LDA gives Na2Ga2S3Se in C2 a volume of 22.3 Å³ per atom.
r2SCAN gives In$_{6}$WO$_{12}$ in R$\bar{3}$, #148 (+3% biaxial strain in the (0001) plane) a volume of 12.8 Å³ per atom. In the lab, unstrained In6WO12 (R-3) shows a volume of 12.19 Å³/atom (diffraction).
TPSS predicts that L10 AuCu in P4/mmm has a volume of 14.5 Å³ per atom. In experiments on AuCu (P4/mmm), the volume is 14.39 Å³/atom (diffraction).
HSE06 gives CsLiAg2Br4 in I222 a volume of 34.3 Å³ per atom.
r2SCAN predicts that MgCdTe2 in P-4m2 has a volume of 34.5 Å³ per atom.
rVV10 gives P$_{2}$Te$_{3}$ in C2/m, #12 a volume of 27.3 Å³ per atom.
HSE06 gives HfCuPd$_{3}$Zn in R3m, #160 a volume of 15.8 Å³ per atom.
HSE06 gives Ga$_{2}$AlPAs$_{2}$ in P3m1, #156 a volume of 22.0 Å³ per atom.
PET-OMat-S (machine-learned potential) predicts that HfW$_{2}$C$_{2}$ in C2/m, #12 has a volume of 12.5 Å³ per atom.
SevenNet-0 (machine-learned potential) predicts that Ni2AuSi in P4/mmm has a volume of 12.6 Å³ per atom.
PBEsol predicts that AlB$_{4}$P$_{4}$Sb in I$\bar{4}$, #82 has a volume of 14.2 Å³ per atom.
PET-MAD-S 1.6 (machine-learned potential) gives SrAgSCl in P4/nmm (+1.2% uniaxial strain along [001]) a volume of 23.3 Å³ per atom.